Calculated properties

r2SCAN meta-GGA predicts that HgCa3F8 in Pm-3m has an enthalpy of formation of -3.60 eV per atom.
r2SCAN meta-GGA gives Zr4Si2CN in P-3m1 ((0001) biaxial strain, ε = -2.25%) an a of 3.219 Å, a unit-cell parameter c of 13.75 Å, a density of 6.016 g cm⁻³, a mean NN distance of 2.409 Å, a shortest bond length from Zr to its first coordination sphere of 2.266 Å and a maximum distance from Zr to its first-shell neighbors of 2.278 Å.
r2SCAN+D3(BJ) predicts that Ga2In2SSe3 in Pm ((001) biaxial strain, ε = -1%) has a lowest optical-branch frequency at the BZ center (negative for an imaginary mode) of 48.84 cm-1.
evGW@r2SCAN gives SnAg2BaS4 in I222 (under uniaxial strain of -1.2% in the [010] direction) a theoretical band gap of 1.78 eV. When unstrained SnAg2BaS4 (I222) is measured, the band gap is 1.77 eV (powder, UV-Vis-NIR diffuse reflectance).
r2SCAN meta-GGA gives ZnRu2V in P4/mmm (P = 12 GPa) a theoretical band gap of 0.00 eV.
DFT (PBEsol) gives Zr2HfSiC4 in P3m1 ((11-20) biaxial strain, ε = -0.75%) a theoretical band gap of 0.57 eV.
PET-OMAD-S (machine-learned potential) gives Ta2NbWS6 in R3 a B0 of 145 GPa.
DFT (PBEsol) gives Hf3P4 in I-43d a V/N of 16.6 Å3/atom.
PBEsol+DMFT gives MoWN in P4/nmm a largest persistent d-electron local moment in the paramagnet of 0.028 μ_B, a largest unscreened (instantaneous) d-shell local moment of 1.708 μ_B and a QP mass enhancement of 1.043.
r2SCAN meta-GGA predicts that YHfB4 in P6/mmm has an enthalpy of formation of -0.87 eV per atom.
DFT (PBEsol) gives Au2Cs3I in P4/mmm an enthalpy of formation of -0.67 eV per atom.
DFT (PBEsol) predicts that Pt3Ru in Pmmm (in the unit cell of RuIr3) (remark: doubtful) has a mean magnitude of the group velocity on the Fermi surface of 3.682 10⁵ m/s.
PBEsol on HSE06 bands + SOC predicts that AlBAs2 in P-4m2 (-1.6% uniaxial strain along [001]) (remark: doubtful) has a hole mobility along the stress direction at 300 K of 780.3 cm²/(V s).
SCAN gives Pb3BeS2Te2 in R3m (remark: doubtful: it includes the strain energy of another functional's geometry) an enthalpy of formation of -0.36 eV per atom.
r2SCAN meta-GGA gives AlTiSc2C in P4/mmm a V/N of 16.9 Å3/atom.
PET-OMat-S (machine-learned potential) gives CuAgBr2 in P-4m2 (remark: doubtful: the cell and its end members may not have kept one structure) an alloy formation enthalpy from the F-43m parent compounds CuBr and AgBr of 7.127 meV per atom.